Calculated properties

compound & space group & theory & volume [Å³/atom] & measured \\
\hline
Si$_3$BP$_5$ & P$\bar{3}$m1 & r²SCAN+rVV10 & 18.2 & - \\
Fe$_3$SnSi & Pmm2 & DFT-r2SCAN & 15.9 & - \\
PtGaTaTe5 & P-3m1 & r²SCAN+rVV10 & 27.8 & - \\
CrP$_2$O$_7$ & P$\bar{1}$ & r²SCAN+U & 12.2 & - \\
Cu$_2$PtRuO$_5$ & P$\bar{1}$ & r²SCAN+U & 11.3 & - \\
V$_5$Ni & Cmcm & DFT-r2SCAN & 12.7 & - \\
AgSbTe$_2$ & P$\bar{3}$m1 & r²SCAN+rVV10 & 29.6 & AgSbTe2 (P4/mmm): volume = 27.91 Å³/atom (293 K, diffraction) \\
Cu$_6$Sn & P3 & DFT-r2SCAN & 14.4 & - \\
Sr$_2$La$_3$Cr$_2$Ti$_2$N$_{10}$ & I4/mmm & DFT-r2SCAN & 13.9 & - \\
Cd2Zn3O5 & P4/mmm & DFT-r2SCAN & 11.8 & - \\
AlGe$_2$N$_3$ & Pca2$_1$ & r²SCAN+rVV10 & 12.5 & - \\
NbTcP$_2$ & P$\bar{6}$m2 & DFT-r2SCAN & 14.8 & - \\
YCo2 & I41/amd & DFT-r2SCAN & 17.4 & YCo2 (Fd-3m): volume = 15.65 Å³/atom (diffraction) \\
MnSe & P4/nmm & DFT-r2SCAN & 24.8 & MnSe (P63mc): volume = 24.70 Å³/atom (diffraction) \\
Ni$_2$Al$_3$Si & P4/nmm & DFT-r2SCAN & 14.4 & - \\
Sn$_4$As$_2$Se & P$\bar{3}$m1 & r²SCAN+rVV10 & 25.7 & - \\